{"formula": "PbSiGe2", "sg": "P-4m2, tetragonal", "xc": "PET-OMat-S (machine-learned potential)", "remark": "without LO-TO splitting", "highest optical phonon frequency at Γ [cm-1]": 331}
{"formula": "SrCaTa2O6", "sg": "P4/mmm", "xc": "SevenNet-0 (machine-learned potential)", "remark": "without LO-TO splitting", "highest optical phonon frequency at Γ [cm-1]": 657}
{"formula": "Zn2SSe", "sg": "P3m1", "case": "-0.75% uniaxial strain along [0001]", "xc": "GGA-PBEsol", "remark": "without LO-TO splitting", "highest optical phonon frequency at Γ [cm-1]": 305}
{"formula": "TiHfCN", "sg": "P4/mmm, tetragonal", "case": "-1% biaxial strain in the (001) plane", "xc": "PET-MAD-S 1.6 (machine-learned potential)", "remark": "without LO-TO splitting", "highest optical phonon frequency at Γ [cm-1]": 625}
{"formula": "Hf4CO3", "sg": "Pmmm, orthorhombic", "xc": "MACE-MPA-0 (machine-learned potential)", "remark": "without LO-TO splitting", "highest optical phonon frequency at Γ [cm-1]": 523}
{"formula": "ZrS2", "case": "two-dimensional (2D) nanosheet, -0.75% uniaxial strain along a shortest lattice vector", "xc": "PET-OMAD-S+D3(BJ) (machine-learned potential)", "remark": "without LO-TO splitting", "highest optical phonon frequency at Γ [cm-1]": 345}
{"formula": "B1 LiF", "xc": "GGA-PBEsol", "remark": "without LO-TO splitting", "highest optical phonon frequency at Γ [cm-1]": 306, "measured": "highest zone-centre phonon 305.2 cm⁻¹"}
{"formula": "In2TeSe", "case": "two-dimensional (2D) nanosheet", "xc": "PET-MAD-S 1.6 (machine-learned potential)", "remark": "without LO-TO splitting", "highest optical phonon frequency at Γ [cm-1]": 216}
{"formula": "Sc3LaB", "sg": "Pm-3m, cubic", "case": "on the lattice of Sc3LaN", "xc": "DFT-LDA", "remark": "without LO-TO splitting", "highest optical phonon frequency at Γ [cm-1]": 543}
{"formula": "InBAs2", "sg": "P-4m2", "case": "+3% biaxial strain in the (001) plane", "xc": "PET-OMAD-S (machine-learned potential)", "remark": "without LO-TO splitting", "highest optical phonon frequency at Γ [cm-1]": 550}
{"formula": "In2GaSb3", "sg": "P3m1, trigonal", "xc": "MACE-MPA-0 (machine-learned potential)", "remark": "without LO-TO splitting", "highest optical phonon frequency at Γ [cm-1]": 191}
{"formula": "AlN", "sg": "F-43m, cubic", "case": "-1% uniaxial strain along [001]", "xc": "r²SCAN", "remark": "without LO-TO splitting", "highest optical phonon frequency at Γ [cm-1]": 668, "measured": "AlN (F-43m): highest zone-centre phonon 646 cm⁻¹ (film, infrared spectroscopic ellipsometry)"}
{"formula": "diamond (C)", "case": "+3.6% biaxial strain in the (001) plane", "xc": "GGA-PBE", "remark": "without LO-TO splitting", "highest optical phonon frequency at Γ [cm-1]": 1247, "measured": "unstrained C (diamond, Fd-3m): highest zone-centre phonon 1332 cm⁻¹ (single crystal, T2g, Raman)"}
{"formula": "YGaScN3", "sg": "Cm, monoclinic", "xc": "PET-OMAD-S (machine-learned potential)", "remark": "without LO-TO splitting", "highest optical phonon frequency at Γ [cm-1]": 647}
{"formula": "RbKAl2H8", "sg": "Cmmm, orthorhombic", "xc": "rVV10", "remark": "without LO-TO splitting", "highest optical phonon frequency at Γ [cm-1]": 1788}
{"formula": "tetragonal ZrO2", "case": "at 8 GPa", "xc": "PET-MAD-S 1.6 (machine-learned potential)", "remark": "without LO-TO splitting", "highest optical phonon frequency at Γ [cm-1]": 676, "measured": "ZrO2 (tetragonal, P42/nmc) at ambient pressure: highest zone-centre phonon 648 cm⁻¹ (powder, Raman spectroscopy)"}
{"formula": "rock salt ZrN", "sg": "Fm-3m, cubic", "xc": "GGA-PBEsol", "remark": "without LO-TO splitting", "highest optical phonon frequency at Γ [cm-1]": 501}
{"formula": "B2 RuAl", "sg": "Pm-3m, cubic", "case": "-2.4% biaxial strain in the (001) plane", "xc": "GGA-PBE", "remark": "without LO-TO splitting", "highest optical phonon frequency at Γ [cm-1]": 333}
{"formula": "CuPt-ordered GaAlAs2", "sg": "R3m", "case": "at 1.5 GPa", "xc": "DFT-LDA", "remark": "without LO-TO splitting", "highest optical phonon frequency at Γ [cm-1]": 375}
{"formula": "CsGeI2Br", "sg": "Pmmm, orthorhombic", "xc": "r²SCAN", "remark": "without LO-TO splitting", "highest optical phonon frequency at Γ [cm-1]": 136}
{"formula": "Cu3TeS3Cl", "sg": "R3m, rhombohedral", "case": "+2% biaxial strain in the (0001) plane", "xc": "GGA-PBEsol", "remark": "without LO-TO splitting", "highest optical phonon frequency at Γ [cm-1]": 334, "measured": "unstrained Cu3TeS3Cl (R3m): highest zone-centre phonon 359 cm⁻¹ (powder, Raman)"}
{"formula": "TiW5N6", "sg": "P-31m, trigonal", "xc": "GGA-PBE", "remark": "without LO-TO splitting", "highest optical phonon frequency at Γ [cm-1]": 608}
{"formula": "Cs4TiGeCl12", "sg": "R-3m", "xc": "r²SCAN", "remark": "without LO-TO splitting", "highest optical phonon frequency at Γ [cm-1]": 355}
{"formula": "GaScN2", "sg": "P3m1, trigonal", "case": "on the lattice of GaAlN2", "xc": "GGA-PBE", "remark": "without LO-TO splitting", "highest optical phonon frequency at Γ [cm-1]": 739}
{"formula": "In5GaN6", "sg": "Pmm2, orthorhombic", "xc": "MACE-MPA-0 (machine-learned potential)", "remark": "without LO-TO splitting", "highest optical phonon frequency at Γ [cm-1]": 600}
{"formula": "Li3Ti2Ir3B", "sg": "R3m, rhombohedral", "xc": "PET-OMat-S (machine-learned potential)", "remark": "without LO-TO splitting", "highest optical phonon frequency at Γ [cm-1]": 699}
{"formula": "BeCd2S2Se", "sg": "P3m1", "xc": "PET-OMAD-S (machine-learned potential)", "remark": "without LO-TO splitting", "highest optical phonon frequency at Γ [cm-1]": 589}
{"formula": "Al3BN4", "sg": "P-43m", "xc": "GGA-PBEsol", "remark": "without LO-TO splitting", "highest optical phonon frequency at Γ [cm-1]": 759}
{"formula": "B2NP", "sg": "P3m1", "case": "+2% biaxial strain in the (11-20) plane, other dimensions held", "xc": "DFT-LDA", "remark": "without LO-TO splitting", "highest optical phonon frequency at Γ [cm-1]": 936}
{"formula": "CdZnAsCl", "sg": "R3m", "xc": "PBE+D3(BJ)", "remark": "without LO-TO splitting", "highest optical phonon frequency at Γ [cm-1]": 253}
{"formula": "WMoO4", "sg": "P-6m2, hexagonal", "case": "+1% uniaxial strain along [1-100]", "xc": "DFT-LDA", "remark": "without LO-TO splitting", "highest optical phonon frequency at Γ [cm-1]": 742}
{"formula": "EuGe2-type CaSi2", "sg": "P-3m1", "case": "-2.25% biaxial strain in the (11-20) plane, other dimensions held", "xc": "DFT-LDA", "remark": "without LO-TO splitting", "highest optical phonon frequency at Γ [cm-1]": 469, "measured": "unstrained CaSi2 (layered Zintl phase, R-3m): highest zone-centre phonon 415 cm⁻¹ (powder, Raman spectroscopy)"}